## hexagonal ordered In0.5Ga0.5S in P-6m2, no. 187
GW (G0W0@PBE) results
calculated smallest direct gap: 1.885 eV

## Ga3AlAs4 in I-42m, +1.5% biaxial strain in the (100) plane
LDA (VWN) results
calculated smallest direct gap: 0.396 eV
experiment: Ga0.75Al0.25As (alloy, F-43m): band gap = 1.81 eV (film, 300 K, direct, reflectivity)

## monoclinic Mn2PI in Cm, no. 8, uniaxial strain ε = -1% along [100]
DFT-HSE06 results
calculated smallest direct gap: 2.365 eV
largest spin moment on one atom: 4.269 μB

## tetragonal ordered Sn0.0625Ge0.0625Si0.875 in P-42m, no. 111, +0.8% (001) biaxial strain
HSE06@PBE results
calculated smallest direct gap: 0.833 eV

## γ-Zn3P2O8, uniaxial strain ε = +2% along [010]
DFT (LDA) results
calculated smallest direct gap: 4.035 eV

## trigonal AlYO3 in P3m1, no. 156
revPBE results
remark: doubtful: it relaxed to a cell whose proportions differ from the given one's by over 8%
calculated smallest direct gap: 2.802 eV

## AlSc4N5 in R-3m
DFT-HSE06 results
calculated smallest direct gap: 2.459 eV

## orthorhombic KBiHf2O6 in Amm2, no. 38
DFT-HSE06 results
calculated smallest direct gap: 5.341 eV

## alpha-tin(II) pyrophosphate in P21/c, no. 14, -1.5% (001) biaxial strain
PBE0@PBE results
calculated smallest direct gap: 4.976 eV

## BiSbS3, sheet
PBE0@PBE results
calculated smallest direct gap: 2.845 eV

## Al4HfGeSi2O14 in Cm
DFT-HSE06 results
calculated smallest direct gap: 5.894 eV

## cubic NaSrIn3P4 in P-43m, no. 215, +3% (001) biaxial strain
PBE+D3(BJ) results
remark: doubtful: the gap is so narrow that the bands may be crossed or inverted
calculated smallest direct gap: 0.083 eV

## cubic perovskite PbSnO3 in Pm-3m
r2SCAN0 results
calculated smallest direct gap: 5.678 eV
experiment: PbSnO3 (Fd-3m): band gap = 2.8 eV (powder, UV-vis diffuse reflectance)

## AlN in Fm-3m
DFT-HSE06 results
calculated smallest direct gap: 6.943 eV
experiment: AlN (F-43m): smallest direct gap = 5.93 eV (film, spectroscopic ellipsometry)

## monoclinic CaVAsO6 in Cm, no. 8, +1% (001) biaxial strain
DFT-PBEsol results
calculated smallest direct gap: 2.303 eV

## InGaN2 in P63mc, at 6 GPa
rSCAN results
calculated smallest direct gap: 0.752 eV
experiment: In0.5Ga0.5N (alloy, wurtzite, P63mc): band gap = 1.75 eV (film, 295 K, optical absorption)

## beta-silicon nitride, -1% (10-10) biaxial strain
DFT-PBE results
calculated smallest direct gap: 4.423 eV
experiment: unstrained Si3N4 (γ, spinel, Fd-3m): band gap = 5.05 eV

## As4P3I3, sheet, +2% biaxial strain in its plane
HSE06@PBE results
calculated smallest direct gap: 0.505 eV

## orthorhombic ordered Sn0.5Si0.5O2 in Cmmm, no. 65, using the GeSiO4 cell parameters
HSEsol results
calculated smallest direct gap: 5.480 eV

## hexagonal WSeTe in P-6m2, no. 187
GW (G0W0@PBE) results
calculated smallest direct gap: 1.087 eV

## rhombohedral ordered Mg0.4Cd0.2Zn0.4O in R3m, no. 160
PBEsol+U results
calculated smallest direct gap: 0.820 eV

## MoSSe in P-6m2, at 3 GPa
DFT (LDA) results
calculated smallest direct gap: 1.080 eV

## monoclinic ordered InSe0.5S0.5 in Pm, no. 6, (001) plane strained biaxially by +2.4%, remaining dimensions unchanged
PBE+D3(BJ) results
calculated smallest direct gap: 0.160 eV

## orthorhombic barium orthosilicate, pressure: 1.5 GPa
DFT-PBE results
calculated smallest direct gap: 5.033 eV

## tetragonal In2GaAs3 in I-4m2, no. 119, (001) plane strained biaxially by +2.4%, remaining dimensions unchanged
HSEsol results
calculated smallest direct gap: 0.161 eV

## monoclinic HfSSe in P2/m, no. 10, (100) plane strained biaxially by +2.25%, remaining dimensions unchanged
GW (G0W0@LDA) results
calculated smallest direct gap: 1.425 eV

## tetragonal Sr2PbTiO6 in P4/mmm, no. 123
DFT-HSE06 results
calculated smallest direct gap: 2.332 eV

## alpha-cesium lead triiodide in Pm-3m, no. 221, pressure: 1 GPa
HSE06@PBE results
calculated smallest direct gap: 1.538 eV

## HfZrTi2O8 in P-4m2, -2.4% biaxial strain in the (110) plane
HSEsol results
calculated smallest direct gap: 3.736 eV

## monoclinic SnSi2O6 in C2, no. 5
DFT-HSE06 results
calculated smallest direct gap: 5.250 eV

## rhombohedral ordered CdSn0.5Ge0.5O3 in R3, no. 146, pressure: 12 GPa
B3LYP results
calculated smallest direct gap: 3.219 eV

## orthorhombic tantala in Pmmn, no. 59
revPBE results
calculated smallest direct gap: 2.905 eV
experiment: Ta2O5 (Amm2): band gap = 4.0 eV (powder, diffuse reflectance)